formula  symmetry  case  theory  remark  result  experiment
PbF2  Fm-3m  -  r²SCAN  -  volume 17.3 Å³ per atom  volume = 17.38 Å³/atom (diffraction)
rhombohedral V2MnCoAs2  R3m  -  PBE+U  -  volume 14.2 Å³ per atom  -
Ag2CoV2O7  P-421m  -  PBE+U  -  volume 15.9 Å³ per atom  -
TlAsF6  R-3  -  PBEsol  -  calculated bandgap 4.43 eV  -
trigonal ordered ReS1.5Te0.5  P3m1  -  r²SCAN  -  net spin moment 0.10 μB per atom  -
cubic zirconia  -  -  GW (G0W0 from PBE)  -  calculated Eg^dir 5.215 eV  ZrO2 (monoclinic, P21/c): smallest direct gap = 5.3 eV (electron energy loss spectroscopy)
cubic Cu3AgBr4  P-43m  -  LDA  without LO-TO splitting  highest-frequency Γ mode without LO–TO splitting 193 cm⁻¹  -
WSTe  R3m  +1% biaxial strain in the (0001) plane, other dimensions held  PBE+D3(BJ)  -  mean nearest-neighbour (NN) spacing 2.530 Å; shortest S–neighbor distance in the first coordination shell 2.434 Å; maximum distance from S to its first-shell neighbors 2.434 Å  -
cubic nickel  Fm-3m  -  EAM (force field)  -  K0 181 GPa  bulk modulus = 176 GPa (polycrystal, annealed, commercial purity)
hcp Ru  P63/mmc  +1.5% biaxial strain in the (0001) plane  WC  -  calculated bandgap 0.00 eV  unstrained Ru (P63/mmc): band gap = 0 eV (a metal, no gap)
trigonal FeCoNi  P3m1  [0001] axis strained by +3%, remaining dimensions unchanged  r²SCAN  -  density of states within about 0.2 eV of the Fermi energy 0.932 states/eV per atom; Fermi-surface average of vF 3.271 10⁵ m/s; spin polarisation near the Fermi level -71.22 %; maximum site-projected spin moment 2.797 μ_B  -
orthorhombic ordered Mg0.5Zn0.5O  Ima2  +2.25% [010] uniaxial strain  vdW-DF-C09  -  calculated bandgap 1.78 eV  Mg0.5Zn0.5O (alloy, P63mc): band gap = 4.5 eV (film)
In4PAsSb2  Cm  -  PBE  doubtful: it includes the strain energy of another functional's geometry  formation energy per atom -0.16 eV/atom  -
hexagonal chromium disilicide  -  -0.75% biaxial strain parallel to (0001)  PBEsol  without LO-TO splitting  highest-frequency Γ mode without LO–TO splitting 488 cm⁻¹  CrSi2 (P6222): highest zone-centre phonon = 456 cm⁻¹ (the highest Raman-active mode, at 295 K, by Raman spectroscopy, on a single crystal)
hexagonal WSeTe  P-6m2  -  LDA  -  formation energy per atom -0.23 eV/atom  -
monoclinic ordered CdSe0.4Te0.6  Cm  -  HSE06@PBE  -  calculated bandgap 1.07 eV  CdSe0.4Te0.6 (alloy): band gap = 1.32 eV (minimum of gap versus composition)